{"formula": "2H-ZnSe(11-20) slab", "case": "8.1-Å-thick slab", "xc": "Stillinger-Weber (force field)", "γ_surf [J m⁻²]": 0.95, "measured": "ZnSe (F-43m): surface energy 0.6 J/m² ((110) face, fracture energy, fracture experiments)"}
{"formula": "zinc-blende AlAs", "sg": "F-43m, No. 216", "case": "point defect V_As^{×}, 32-atom supercell", "xc": "GGA-PBEsol", "mean radial displacement of the defect's first coordination shell (positive outward) [Å]": -0.261, "largest atomic shift in the host crystal [Å]": 0.261}
{"formula": "As4S3Se3", "sg": "Cm", "xc": "DFT-LDA", "calculated E_g (direct) [eV]": 0.778}
{"formula": "Co3NiSi8", "sg": "Pm-3m", "xc": "LDA (VWN)", "near-Fermi-level density of states (DOS, window half-width ≈ 0.4 eV) [states/eV per atom]": 0.279}
{"formula": "ordered ZnSe0.2Te0.8(11-20) slab", "sg": "R3m, No. 160", "case": "6.4-Å-thick slab", "xc": "r2SCAN meta-GGA", "VBM depth below vacuum [eV]": 5.55}
{"formula": "ZrPt3Si4", "sg": "Pm, No. 6", "case": "point defect V_Zr^{×}, 32-atom supercell", "xc": "GGA-PBE", "near-Fermi-level density of states (DOS, window half-width ≈ 0.4 eV) [states/eV per atom]": 0.444}
{"formula": "TiTaC", "sg": "Imma, No. 74", "case": "point defect Nb_Ti, 1 out of 8", "xc": "GGA-PBEsol", "remark": "doubtful: the average over energy may be far from the value at the Fermi level itself, and can even change the other way", "near-Fermi-level density of states (DOS, window half-width ≈ 0.4 eV) [states/eV per atom]": 0.588}
{"formula": "B1 PbSe", "xc": "GGA-PBE", "arithmetic mean of the Voigt and Reuss shear moduli [GPa]": 26.50, "E_VRH [GPa]": 66.80, "elastic stiffness constant C11 [GPa]": 112.7, "elastic stiffness constant C12 [GPa]": 13.30, "elastic stiffness constant C44 [GPa]": 16.92, "ν_VRH": 0.260, "measured": "shear modulus 25.3 GPa (300 K, ultrasonic pulse-echo), Young's modulus 64.8 GPa, C11 124 GPa (cubic), C12 19.8 GPa (rock salt, 195.8 K), C44 15.53 GPa (cubic, single crystal, 298 K), Poisson's ratio 0.29 (300 K, from measured sound speeds, ultrasonic pulse-echo)"}
{"formula": "SiGe2N4", "sg": "I-42d, No. 122", "case": "point defect V_Si^{×}, 28-atom supercell", "xc": "r²SCAN+D3(BJ)", "cell spin magnetic moment [μB]": 4, "maximum local spin moment [μB]": 0.563}
{"formula": "LiYHfZr", "sg": "P3m1, No. 156", "case": "point defect V_Li^{×}, 36-atom supercell, elemental reference states", "xc": "MACE-MPA-0 (machine-learned potential)", "defect formation energy [eV]": 1.02}
{"formula": "Zr12MnNiTe4", "sg": "P-62m, No. 189", "xc": "GGA-PBE", "bulk elastic modulus [GPa]": 114}
{"formula": "zinc-blende GaAs", "case": "point defect H_i^{×}, 32-atom host supercell, Ga-rich regime", "xc": "MACE-MPA-0 (machine-learned potential)", "defect formation energy [eV]": 1.17}
{"formula": "Mg6AlB3S12", "sg": "Pm, No. 6", "xc": "GGA-PBE", "Mg3B2S6–Mg3Al2S6 mixing energy (Pnnm endmembers as reference) [meV/atom]": 8.887}
{"formula": "WMoS4", "sg": "P-6m2", "xc": "GFN1-xTB (tight binding)", "remark": "doubtful: it relaxed to a cell whose proportions differ from the given one's by over 8%", "calculated maximum bandgap in the neighbourhood of the Fermi energy [eV]": 0.931, "calculated electronic gap between occupied and empty levels [eV]": 0.931, "measured": "WMoS4 (alloy, P63/mmc): band gap 1.4 eV (photoluminescence at ambient conditions)"}
{"formula": "SnGeSi3", "sg": "R3m", "xc": "DFT-LDA", "near-Fermi-level density of states (DOS, window half-width ≈ 0.4 eV) [states/eV per atom]": 0.054}
{"formula": "Pb3C2Ge", "sg": "P3m1, No. 156", "case": "point defect B_C (site 2 of 2), 25% B substitution", "xc": "r2SCAN meta-GGA", "lattice parameter a [Å]": 3.945, "length of lattice vector c [Å]": 10.21, "mean dopant–neighbour distance over the 4 closest atoms [Å]": 2.360, "relative change in volume per atom [%]": 0.256}